- ThCr2Si2-type Co2LaSi2: DFT (r2SCAN) DOS within ~0.2 eV of EF 0.576 states/eV per atom
- CoPd in P-6m2, on the lattice of CoFe: DFT (PBE) DOS within ~0.2 eV of EF 0.785 states/eV per atom, mean Fermi speed 4.091 10⁵ m/s, degree of spin polarisation around EF -68.27 %, maximum local spin moment 1.683 μB, isotropically averaged Drude plasma energy 7.077 eV, ab-plane unscreened plasma frequency 7.404 eV; vs measured: unstrained Co0.5Pd0.5 (alloy, Fm-3m): ordered moment = 1.97 μB (for Co, magnetic diffuse neutron scattering)
- PbCdSeTe in Amm2, at 2 GPa: DFT (PBE) DOS within ~0.2 eV of EF 0.120 states/eV per atom
- C11b AlCr2 in I4/mmm, -1% [110] uniaxial strain: DFT (PBE) DOS within ~0.2 eV of EF 0.876 states/eV per atom, mean Fermi speed 2.646 10⁵ m/s, elastic strain energy 1.213 meV atom⁻¹, uniaxial stress (tension positive) -2.983 GPa